DFT results

| Formula | Space group | System | Method | Remark | Result | observed |
|---|---|---|---|---|---|---|
| Li2Zn3O4 | I-43m | - | HSE06 | - | theoretical E_gap 3.3 eV | - |
| KNaTeS2 | Cmc2_1 | - | r2SCAN+rVV10 | - | bulk elastic modulus 24 GPa | - |
| SiO(SO3) | P2_1/c | - | r2SCAN+rVV10 | - | formation enthalpy -2.0 eV atom⁻¹ | - |
| K2TaSbO6 | R3 | - | r2SCAN | - | r2SCAN electronic dielectric constant 3.26 | - |
| V2O5 | P4/n | temperature: 300 | Boltzmann equation in r2SCAN+U+rVV10 | - | orientation-averaged phonon thermal conductivity at T = 300 K from r²SCAN+U Boltzmann transport calculations 4.91 W m-1 K-1; smallest principal value of the r2SCAN+U+vdW lattice thermal conductivity tensor at 300 K 2.25 W m-1 K-1; κ_lat anisotropy ratio (max/min) at 300 K from BTE calculations using r2SCAN with a Hubbard U correction 2.77; mean relative phonon linewidth at 300 K (dispersion-corrected r2SCAN+U) 2.8 %; relative contribution of phonon coherences to the lattice thermal conductivity at 300 K (BTE, r2SCAN+U) 10.72 % | V2O5 (Pmmn): thermal conductivity 4.4 W/(m K) (298 K) |
| Ta6O (0 1 0) surface | Fddd | - | r2SCAN | - | surface energy γ 2.3 J/m^2 | - |
| VZn2 | P6_3/mmc | - | r2SCAN | - | density 7.15 g/cc; energy above the lowest-energy combination of other phases 30 meV/atom; cohesive energy of the solid 2.61 eV atom⁻¹; DOS(EF) 0.72 per eV per atom | - |
| Tl2HgCdO4 | P4/mmm | (212) surface | r2SCAN | perhaps lowered by a distortion | surface energy γ 0.1 J/m^2 | - |
| Li2MnF4 | P4122 | (110) surface | r2SCAN+U | may be polar | surface energy γ 0.8 J/m^2 | - |
| KLiMgSbP | P4/nmm | - | rev-vdW-DF2 | - | total magnetic moment per atom 0.0 μ_B/atom | - |
| Li2CuO3 | C2/m | - | r2SCAN | - | cell volume per atom 8 Å3/atom | - |
| (S12)(CO2) | P-1 | - | HSE06+D3 | - | theoretical Eg^dir 3.53 eV; density 2.03 g/cc; energy above the lowest-energy combination of other phases 24 meV/atom | - |
| LiScIrP | F-43m | - | r2SCAN | - | G 53 GPa; E-modulus 141 GPa | - |
| Ba5In2Se8 (0 0 1) surface | Fmm2 | - | r2SCAN | - | surface energy γ 0.3 J/m^2 | - |
| Ti3Se4 | P6_3/m | - | PBEsol | - | cell volume per atom 21 Å3/atom | - |
| Ta2AgB3 | Pmmn | - | r2SCAN+rVV10 | - | theoretical E_gap 0.0 eV | - |
| Sb2TeSe2 | Pnma | (101) surface | r2SCAN+D4 | - | surface energy γ 0.2 J/m^2 | - |
| yttrium(III) sulfide | P-4m2 | - | r2SCAN | - | cell volume per atom 22 Å3/atom | Y2S3 (P21/m): volume 23.57 Å³/atom (293 K, diffraction) |
| Sr6Y2ZrN6 | P-31m | - | r2SCAN | - | bulk elastic modulus 60 GPa | - |
| Sr4Hf2Ta9Fe10Sb11S4 | I-4m2 | - | r2SCAN | - | theoretical E_gap 0.0 eV | - |
| Cs2Zn3SnTe6 (1 1 -1) surface | C2/c | - | r2SCAN+rVV10 | - | surface energy γ 0.3 J/m^2 | - |
| Se8S | C2 | - | HSE06 | - | theoretical Eg^dir 1.65 eV | - |
| BaSbSe2F | P2_1 | - | r2SCAN+rVV10 | - | total magnetic moment per atom 0.0 μ_B/atom | - |
| Sc6O5 | C2/m | - | isotropic Eliashberg theory in r2SCAN | - | Tc (isotropic Migdal–Eliashberg) 9.1 K | - |